First-principles data

According to r2SCAN+D4, Cs6TeSF2 (space group Fm-3m) has a hole conductivity effective mass (directional harmonic mean) of 1.099 m_e, an isotropic shear modulus μ (Hill approximation) of 10.56 GPa, a Young's modulus (Voigt–Reuss–Hill average) of 26.90 GPa and a highest phonon frequency at q = 0 for the cell used in the calculation of 225.8 cm⁻¹.

At the PBE+D3 level, a sheet of Janus SnSSe (space group P3m1) (4 layers) (remark: doubtful) shows an electron affinity χ of 5.71 eV.

According to HSE06@PBE, ordered Hf₀.₅Zr₀.₅S₁.₅Se₀.₅ (space group Cm) has a computed bandgap energy of 1.45 eV.

According to GGA-PBE, FeCoNi (space group P2/m) has a minimum interatomic distance of 2.479 angstrom.

At the GGA-PBEsol level, Bi substituting for Ge (site 5 of 5) in Ge5Si9 (space group R3m) (1 in 15) shows a lattice parameter along the a axis of 3.913 angstrom, a unit-cell edge length c of 67.26 angstrom, a doped-site bond distance d_avg, averaged over the 4 nearest neighbours of 2.687 angstrom and a relative change in mean atomic volume of 1.530 %.

According to GGA-PBEsol, the (110) surface plane of CsKSe (space group F-43m) (d_slab = 8.5 Å) has an electron affinity χ of 1.79 eV.

According to vdW-DF-cx, B1 ScP (remark: doubtful: it includes the strain energy of another functional's geometry) has a ΔH_f of -1.61 eV atom⁻¹. Measurements on it find a formation enthalpy of -343 kJ/mol, or -1.78 eV/atom (298 K, Knudsen effusion at 1767-2209 K).

At the SevenNet-l3i5 (machine-learned potential) level, MgCd₂Zn₃O₆ (space group R3) shows a cell volume per atom of 13.8 Å³/atom.